Calculated properties

- Ag4Si (space group Cmmm, no. 65): r²SCAN volume 18 Å³/atom
- D022 tantalum trialuminide (space group I4/mmm, no. 139), biaxially strained by +1% in the (001) plane: MACE-MPA-0 (machine-learned potential) volume 16 Å³/atom; vs measured: unstrained TaAl3 (I4/mmm): volume = 15.75 Å³/atom (293 K, diffraction)
- Al2PtRu (space group P4/mmm, no. 123): r²SCAN volume 14 Å³/atom
- BeBi2Si (space group I-42d, no. 122): SCAN+rVV10 volume 27 Å³/atom
- Hf2TiZr6Ag3 (space group Cmmm), +1.5% biaxial strain in the (001) plane: r²SCAN volume 21 Å³/atom
- Ga2GeNi2 (space group C2/m, no. 12): r²SCAN volume 14 Å³/atom
- CdGeO4Zn (space group Pmc2_1, no. 26): r2SCAN+rVV10 volume 12 Å³/atom
- CaP2Pd2 (space group P4/mmm, no. 123): PET-OMat-S (machine-learned potential) volume 17 Å³/atom
- AlAs3GaIn (space group Cm, no. 8): GFN1-xTB (tight binding) volume 24 Å³/atom
- AgAlIrNb (space group F-43m, no. 216): optB88-vdW volume 16 Å³/atom
- C5Si7 (space group P31m, no. 157): TPSS volume 12 Å³/atom
- AlGa2N3 (space group P3m1, no. 156), ε_[0001] = +2%, uniaxial: r²SCAN volume 11 Å³/atom